Simulation summary

According to PET-OMat-S (machine-learned potential), HfTiN (1 0 0) (No. 65) (7.0 Å film) has a surface energy γ of 1.9 J/m^2.
According to SCAN, NaLaHfSnO$_6$ (No. 82) (remark: doubtful) has an electron effective mass m* of 0.72 m_0.
At the GFN1-xTB (tight binding) level, Ga4PAs2Sb (Pmm2) shows a VRH shear modulus G of 29.73 GPa, a modulus of elasticity (Hill average) of 76.46 GPa, a maximum zone-centre vibrational frequency of the computational cell of 301.1 cm-1, a ν (Hill average) of 0.286, an estimated Vickers hardness (empirical correlation) of 4.490 GPa and an aggregate compressional wave velocity V$_P$ of 4.508 km/s.
At the LDA level, a 2D sheet of GeBiSbSe$_4$ (No. 160) (2 layers) shows a cleavage energy of 0.4 J/m^2.
In the lab, bulk MgSe (zincblende, F-43m) shows a band gap of 4.0 eV. At the r²SCAN level, wurtzite magnesium selenide (11$\bar{2}$0) (No. 186) (10.5 Å film) shows a computed band gap of 3.5 eV.
According to PBE, ordered HfSi$_{0.5}$Ge$_{0.5}$ (No. 47) has a cell volume per atom of 18 A^3/atom.
At the LDA level, FeCoNi (1 0 0) (No. 107) (5.0 Å film) (remark: doubtful: it includes the strain energy of another functional's geometry) shows a surface energy γ of 3.3 J/m^2.
According to PBEsol+D3, the (11-20) surface of MgZn4S4Se (R3m) (3.9 Å film) has an E$_{vac}$ − E$_{CBM}$ of 2.8 eV.
When WS2 (R3m) is measured, the ionisation energy is 5.74 eV (film, 1 layer). According to rev-vdW-DF2, a 2D sheet of tungsten(IV) sulfide (No. 194) (1 layer) has an ionisation energy of 5.9 eV.
At the LDA level, zinc-blende Si$_{0.5}$Sn$_{0.5}$ (1 1 0) (10.7 Å film, hydrogen-capped) shows a computed band gap of 1.1 eV.
At the PBEsol level, Mo$_3$MnAl$_2$ (1 1 0) (No. 99) (6.6 Å film) (remark: doubtful) shows an E$_{vac}$ − E$_F$ of 4.8 eV.
At the PBE level, LiNbO3-type GaFeO$_3$ (No. 161) (remark: not the ground state; doubtful: it includes the strain energy of another functional's geometry) shows a heat of formation of -1.6 eV/atom.
According to PBE+D3(BJ), the point defect $\mathrm{N_{i}}^{0}$ in TlInN$_2$ (No. 156) (32-atom cell) (remark: doubtful: the moment doesn't fit the electron count, so bands are partly filled on this k-mesh) has a computed energy gap between occupied and unoccupied states of 0.000 eV.
According to r²SCAN, Ba$_2$GeSe$_2$TeS (No. 6) has a ρ$_{calc}$ of 4.826 g/cc, an average nearest-neighbour interatomic distance of 2.616 Å, a cell parameter a of 7.248 Å, a length of lattice vector b of 7.237 Å, a unit-cell parameter c of 9.192 Å and a lattice angle β of the conventional cell of 108.4 deg.
At the r2SCAN+D4 level, a 2D sheet of aluminum chloride oxide (No. 59) (1 layer) shows an E$_{vac}$ − E$_{CBM}$ of 1.3 eV.
According to PBEsol, Cd2Zn3S3Se2 (R3m) has a cell parameter a of 3.993 Å, a unit-cell parameter c of 49.25 Å, a ρ$_{calc}$ of 4.945 g/cc, an average nearest-neighbour interatomic distance of 2.377 Å and a minimum nearest-neighbour distance of 2.308 Å.